Computed values

Crystal; Space group; System; Theory; Result; experiment
Cd2Mn3O8; C2/m, no. 12; -; DFT (PBE); net magnetization 0.0 μ_B/atom; -
RbYW2O8; P-3m1, no. 164; -; hybrid DFT (HSE06); net magnetization 0.0 μ_B/atom; -
Eu2VI6; R-3, no. 148; -; DFT (PBE); average volume per atom 46 A^3/atom; -
YGaI; P-3m1, no. 164; -; r²SCAN+rVV10; heat of formation -1.2 eV per atom; -
Ru2MnIn; Fm-3m; -; DFT (r2SCAN); heat of formation 0.0 eV per atom; -
potassium chromite; R-3m, no. 166; double counting: following, kelvin: 600; PBEsol+DMFT at 600 K, paramagnetic; "PM-phase electronic gap within DMFT 2.7 eV; largest long-lived local moment along one axis in paramagnetic DMFT 2.9 μ_B; largest instantaneous local magnetic moment along one axis from DMFT 3.08 μ_B"; -
K2V7O11; C2, no. 5; -; r²SCAN+U; heat of formation -2.4 eV per atom; -
NaBa3NbO6; R-3c, no. 167; -; r²SCANh; calculated energy gap 4.5 eV; -
LuNi4Al; Cmmm, no. 65; -; DFT (r2SCAN); net magnetization 0.0 μ_B/atom; -
CrMnB8; P21212, no. 18; -; DFT (PBE); average volume per atom 7 A^3/atom; -
SrCeN2; R-3m, no. 166; -; DFT (PBE); net magnetization 0.0 μ_B/atom; -
CuBF4; Cmcm; -; DFT (r2SCAN); "density 3.49 g/cc; energy relative to the most stable decomposition products 74 meV atom⁻¹; cohesive energy (E_coh) 4.67 eV per atom"; -
RbKSiF6; F-43m, no. 216; -; DFT (r2SCAN); r2SCAN high-frequency relative permittivity 1.87; -
NaSrFeF6; P212121; -; r²SCAN+U; "density 3.60 g/cc; energy relative to the most stable decomposition products 1 meV atom⁻¹"; -
Rb2NiPdF6; P4/mmm, no. 123; -; r²SCAN+U; "density 5.07 g/cc; energy relative to the most stable decomposition products 10 meV atom⁻¹"; -
sodium hexafluorotitanate; P-31m, no. 162; -; DFT (r2SCAN); "density 3.01 g/cc; energy relative to the most stable decomposition products 12 meV atom⁻¹; cohesive energy (E_coh) 4.80 eV per atom"; Na2TiF6 (hexagonal, P-3m1): density 2.78 g/cm³
K2AuAlAs2; P42/m, no. 84; -; DFT (r2SCAN); "density 4.41 g/cc; energy relative to the most stable decomposition products -1 meV atom⁻¹; cohesive energy (E_coh) 3.06 eV per atom"; -
Ca2InTaO6; I4/m, no. 87; -; hybrid DFT (HSE06); calculated energy gap 5.7 eV; -
LiMnWCl6; P312, no. 149; -; r²SCAN+U; heat of formation -1.5 eV per atom; -
Cs2NbF6; C2/m, no. 12; -; DFT (r2SCAN); heat of formation -3.3 eV per atom; -
Cr2O3; R-3c; -; r²SCAN+U; "max. atomic moment 2.40 μ_B; μ0M 0.00 T; energy by which FM order is favored over the best competing order -46 meV per magnetic atom"; ordered moment 2.48 μB (for Cr, by spherical neutron polarimetry)
RbSnAsSe3; Cm, no. 8; -; r²SCAN+rVV10; average volume per atom 32 A^3/atom; -
AlMoO4; C2/m, no. 12; -; hybrid DFT (HSE06); calculated smallest direct band-gap energy Eg,dir 2.24 eV; -
rubidium hexafluoroplumbate; P-3m1, no. 164; -; PBEsol, harmonic; "lowest Γ-point optical phonon frequency (PBEsol, negative if imaginary) -13 cm-1; PBEsol wavenumber of the highest mode at q = 0 with no LO-TO correction 491 cm-1; PBEsol frequency of the softest cell-doubling mode (negative values denote imaginary modes) 34 cm-1; upper edge of the PBEsol phonon spectrum 499 cm-1"; -
Hg2Pd3NbSe6; P-3m1, no. 164; -; DFT (r2SCAN); average volume per atom 22 A^3/atom; -
potassium digermanate; P-43m, no. 215; -; DFT (r2SCAN); heat of formation -1.8 eV per atom; -
Na3V3B2O12; P31m, no. 157; -; the learned potential PET-OMATPES, at its own relaxed structure and not DFT's; "volume from machine-learning force field relaxation without DFT refinement 11.82 A^3/atom; MLIP formation energy of the MLIP-relaxed structure -2.366 eV per atom; E_hull (ML potential only, no DFT relaxation) 109 meV atom⁻¹"; -
CoZn; Pm-3m, no. 221; -; DFT (r2SCAN); "density 8.46 g/cc; cohesive energy (E_coh) 2.99 eV per atom; DOS at the Fermi level 0.726 per eV per atom"; -
KLaTiO4; P4/nmm; -; DFT (r2SCAN); "density 4.85 g/cc; energy relative to the most stable decomposition products -23 meV atom⁻¹; cohesive energy (E_coh) 6.24 eV per atom"; -
NH4NiCl3; I4/mcm, no. 140; -; DFT (r2SCAN); "density 2.70 g/cc; energy relative to the most stable decomposition products 25 meV atom⁻¹; cohesive energy (E_coh) 3.29 eV per atom"; -
LiCu2FeO4; C2/c; -; DFT (r2SCAN); net magnetization 0.0 μ_B/atom; -
Li3MgTaO5; P-1; -; hybrid DFT (HSE06); calculated smallest direct band-gap energy Eg,dir 6.15 eV; -